Experimentally, SiO2 (P3121) has a volume of 12.56 Å³/atom (diffraction). At the rigid-ion Morse (force field) level, α-quartz silicon(IV) oxide shows a mean atomic volume of 12.7 Å3/atom.
According to GGA-PBEsol, Au₂CoSn in P4/mmm has a magnetic moment per atom of 0.38 Bohr magnetons per atom.
At the vdW-DF2 level, TiTcPtAl in F4̄3m shows a longitudinal sound speed in the polycrystalline material of 5.633 km/s, a polycrystalline transverse sound velocity of 3.145 km/s and a Debye temperature (elastic) of 416.6 K.
At the BLYP level, V₂Sn in I4/mmm (+4.5% biaxial strain in the (001) plane, other dimensions held) shows a calculated electronic band gap of 0.00 eV.
At the GGA-PBEsol level, Mn₂PtNi₉ in P4/mmm shows a theoretical density of 10.40 g cm⁻³, an average nearest-neighbour interatomic distance of 2.480 Å, a lattice parameter a of 3.544 Å, a c of 10.59 Å and a mean distance d_avg of the 12 nearest atoms from the Mn site of 2.486 Å.
At the HSE level, Pt₂NiCu₉ in Cmmm (+3% biaxial strain in the (001) plane) shows a mean density of states in a window of roughly ±0.4 eV centred on EF of 0.288 states/eV per atom.
When unstrained WO3 (P21/c) is measured, the electron mass is 0.9 m_e (298 K, approximate value). According to GGA-PBEsol, WO3 in P-421m (+4.5% shear strain between [110] and [001]) has an electron effective mass of 0.33 m₀.
According to r²SCAN, CoPd₂Zn in P4mm (+1.5% biaxial strain in the (001) plane, other dimensions held) has a mean density of states in a window of roughly ±0.2 eV centred on EF of 0.561 states/eV per atom, a ⟨vF⟩ of 4.084 10⁵ m/s, a DOS spin polarization near EF of -33.11 %, a largest local spin magnetic moment μ_spin of 1.983 μB, an orbital magnetic moment of the most magnetic element of 0.100 μB and an elastic strain energy of 6.876 meV atom⁻¹.
At the mBEEF level, SnGeO4 in Cmmm (-2.4% biaxial strain in the (100) plane) shows a mean atomic volume of 10.3 Å3/atom.
At the GGA-PBEsol level, Nb₂MnAu₉ in P4/mmm shows a DOS spin polarization near EF of -13.46 % and a largest local spin magnetic moment μ_spin of 4.264 μB.
At the r²SCAN+rVV10 level, Sn₂Te₃ in R3̄m (+3.6% biaxial strain in the (0001) plane) shows a lattice parameter a of 4.384 Å, a c of 29.16 Å, a theoretical density of 6.364 g cm⁻³, an average nearest-neighbour interatomic distance of 3.026 Å, a minimum first-shell distance around Sn of 2.994 Å and a longest Sn–neighbour distance in the first coordination sphere of 3.157 Å.
According to HSE, GeSSe in P6₃mc has a calculated direct band gap of 1.126 eV and an orientationally averaged effective hole mass (harmonic average) of 0.499 m₀.